Calculated properties

1. rhombohedral Ga₂AlInO₆ (R3, #146): DFT-PBE calculated widest gap near the Fermi level 2.633 eV, calculated gap between filled and empty levels 2.633 eV
2. rhombohedral SnGeBi₂Sb₂S₈ (R3m, #160): DFT-PBE mean electron effective mass 0.27 m_e
3. 3C-AlN: DFT (r2SCAN) (remark: doubtful: it includes the strain energy of another functional's geometry) formation energy -1.67 eV/atom; vs expt.: AlN (P63mc): formation enthalpy = -318 kJ/mol (298 K, Kubaschewski thermochemical tables)
4. orthorhombic ordered W₀.₅Mo₀.₅O₃ (Amm2, #38), nanosheet, thickness 1 layer: DFT (LDA) (remark: doubtful) work function 8.30 eV
5. orthorhombic Al₂B₂PN₃ (Fmm2, #42): DFT-PBEsol volume 9.8 Å³/atom
6. rhombohedral MgCdSSe (R3m, #160): DFT-PBE volume 26.4 Å³/atom
7. monoclinic ordered Hf₀.₅Zr₀.₅Se₂ (P2₁/m, #11): HSE06@PBE calculated band gap 0.91 eV
8. trigonal NiPd (101̄0) surface (P3̄m1, #164), 9.3 Å slab: MEAM (force field) surface energy 1.26 J/m2
9. tetragonal RuCo₅Al₆ (P4/mmm, #123): DFT (LDA) density of states within about 0.4 eV of the Fermi level 0.460 states/eV per atom
10. tetragonal Zr₂Ga (I4/mcm, #140), Oᵢ×, 24 atoms per supercell: DFT (r2SCAN) largest shift of a host atom 0.108 Å
11. trigonal CaCd₂As₂ (112̄0) surface (P3̄m1, #164), 8.7 Å slab: DFT-PBEsol calculated smallest direct gap 0.421 eV
12. monoclinic Fe₂CoNiB₄ (Pm, #6), Mn(Fe) (site 1 of 2), 1 out of 8: DFT-PBE density of states within about 0.4 eV of the Fermi level 0.561 states/eV per atom, spin polarisation near the Fermi level -35.39 %, net spin moment of the cell 6.562 μB, largest spin moment on one atom 1.309 μB